ilmenite-type GeMgO3, 2.5 GPa by DFT (PBE) (remark: doubtful: the cell isn't fully relaxed) -> orientationally averaged effective hole mass (harmonic average) 2.110 m_0
α-GaO4P in No. 152 by DFT (PBE) -> crystallographic density D_x 3.353 g/cm³, mean distance to the closest neighbouring atom 1.598 angstrom, cell parameter a 5.010 angstrom, c-axis lattice parameter 11.26 angstrom, average distance from the Ga site to its 4 nearest neighbors 1.844 angstrom [expt.: density = 3570 kg/m³, a = 4.87, c = 11.05 Å (trigonal)]
NVW in No. 8 by r2SCAN meta-GGA -> density of states within about 0.2 eV of the Fermi energy 0.702 states/eV per atom
EuBaHfTiO6 in F-43m by LAK -> maximum local spin moment 6.447 Bohr magnetons
N3Nb2V in No. 164 by DFT (PBE) -> average volume per atom 10 Å³/atom
BiNbO6Sn2 in No. 38 by DFT (PBEsol) (remark: doubtful) -> orientationally averaged effective hole mass (harmonic average) 0.720 m_0
CdSiSb2 in P4/mmm, on the lattice of ZnSiSb2 by r2SCAN meta-GGA (remark: doubtful) -> ⟨v_F⟩ 10.27 10⁵ m/s
rutile HfO2, uniaxial strain ε = +3% along [110] by DFT (PBEsol) -> average volume per atom 13 Å³/atom [expt.: unstrained HfO2 (P21/c): volume = 11.53 Å³/atom (diffraction)]
zinc-blende GeSi by DFT (PBE) -> modulus of rigidity (Hill average) 57.01 GPa, isotropic Young's modulus in the Voigt–Reuss–Hill (VRH) scheme 136.1 GPa, elastic stiffness constant C11 131.8 GPa, elastic stiffness constant C12 45.16 GPa, elastic stiffness constant C44 68.51 GPa
AgNbSi2 in No. 129 by PET-OMAD-S (machine-learned potential) -> lowest ω_opt(Γ) (< 0 if imaginary) 32.89 1/cm
O8RuTa2Ti in No. 10 by DFT (PBE) -> formation energy from the elements -2.4 eV per atom
Ga2B4N5As in P3m1, at 1.5 GPa by PBE+D3(BJ) -> average volume per atom 10 Å³/atom
AlInN2 in No. 31, using the GaAlN2 cell parameters by DFT (PBEsol) (remark: without LO-TO splitting) -> top zone-centre optical mode 899 1/cm
Al2CuNi2 in No. 139 by DFT (PBEsol) -> formation energy from the elements -0.4 eV per atom
O8Si3Sn in No. 65, uniaxial strain ε = -1.2% along [100] by HSE06@PBE -> calculated energy band gap 5.4 eV
CuBiS2 in Pnma by RPBE -> average volume per atom 24 Å³/atom [expt.: volume = 21.81 Å³/atom (diffraction)]